First-principles data

Q: What does r2SCAN give for SrIr2B2 (space group Fddd)?
A: The lattice constant a is 6.064 Å, the lattice constant b is 9.417 Å and the lattice constant c is 10.71 Å.
In experiments on it, a = 6.027, b = 9.404, c = 10.723 Å (diffraction, on the paper's own axes).

Q: What does LDA give for a neutral Mo-on-Te antisite (3-fold site) in BaMo6Te8 (space group R-3) (30-atom cell) (remark: doubtful: the average over energy may be far from the value at the Fermi level itself, and can even change the other way)?
A: The density of states within about 0.4 eV of the Fermi level is 0.313 states/eV per atom.

Q: What does HSE06 give for Ca8Mg2In (space group Imm2) (remark: doubtful: it includes the strain energy of another functional's geometry)?
A: The energy of formation is -0.11 eV/atom.

Q: What does TM give for the (010) face of PdCrO₄ (space group Cmmm) (9.5 Å thin film)?
A: The density of states within about 0.2 eV of the Fermi level is 0.519 states/eV per atom, the spin polarisation near the Fermi level is 74.29 % and the largest spin moment on one atom is 1.646 μB.

Task: estimate the PET-OMat-S (machine-learned potential) result for VPd2Au2 (space group I4/mmm) (remark: without LO-TO splitting).
Answer: top optical phonon 248 cm-1

Task: estimate the r2SCAN result for a Mo(Ti) center in HfW₂TiSi₄ (space group Pm) (on 1 of 4 sublattice sites).
Answer: density of states within about 0.4 eV of the Fermi level 0.402 states/eV per atom

Task: estimate the HSE06 result for an I(S) center (site 2 of 2) in YAgS₂ (space group P2₁2₁2₁) (on 1 of 16 sublattice sites).
Answer: theoretical widest gap near the Fermi level 2.259 eV and theoretical gap between filled and empty levels 0.000 eV

Task: estimate the optPBE-vdW result for a Va(S)⁰ center (site 2 of 3) in PbCd₅S₃Te₃ (space group Cm) (36-site supercell, all Δμ = 0 relative to the elemental phases) (remark: doubtful: it includes the strain energy of another functional's geometry).
Answer: defect formation energy 2.71 eV

Q: What does PBEsol give for SnGe₃ (space group P1̄)?
A: The lattice constant a is 4.148 Å, the lattice constant b is 7.222 Å and the lattice constant c is 14.51 Å.

Q: What does PBEsol give for the (100) face of TbNiSb₂ (space group P4/nmm) (8.6 Å thin film)?
A: The mean distance to the nearest neighbour is 2.673 Å, the distance between the film's outermost nuclei is 7.061 Å and the shortest distance between two atoms is 2.448 Å.

Q: What does LDA give for the (010) face of CaAs₂ (space group Pnma) (9.4 Å thin film) (remark: doubtful: it includes the strain energy of another functional's geometry)?
A: The surface energy is 0.72 J/m2.

Q: What does HSE06 give for HfZrN2O (space group I4mm)?
A: The theoretical widest gap near the Fermi level is 2.845 eV and the theoretical gap between filled and empty levels is 2.845 eV.

Task: estimate the MGGAC result for Hf2WIrO8 (space group Cmmm) (remark: doubtful: a missing or small moment may come from starting with too little spin, or none).
Answer: largest spin moment on one atom 0.000 μB

Task: estimate the PET-OMat-S (machine-learned potential) result for CuInSbS₄ (space group Imma).
Answer: volume 21.8 Å³/atom

Q: What does HSE06 give for a neutral F interstitial in Lu6RuO12 (space group R-3) (38-atom cell, from the pure elements) (remark: doubtful: it includes the strain energy of another functional's geometry)?
A: The defect formation energy is -2.97 eV.

Q: What does HSE06 give for Mn substituting for P in Mg2PN3 (space group Cmc21) (1 in 6)?
A: The theoretical widest gap near the Fermi level is 2.646 eV, the theoretical gap between filled and empty levels is 2.646 eV, the net spin moment of the cell is 2 μB and the largest spin moment on one atom is 1.940 μB.
Experiment gives undoped Mg2PN3 (Cmc21) an optical gap of 5.0 eV (at an unstated temperature, by diffuse reflectance spectroscopy).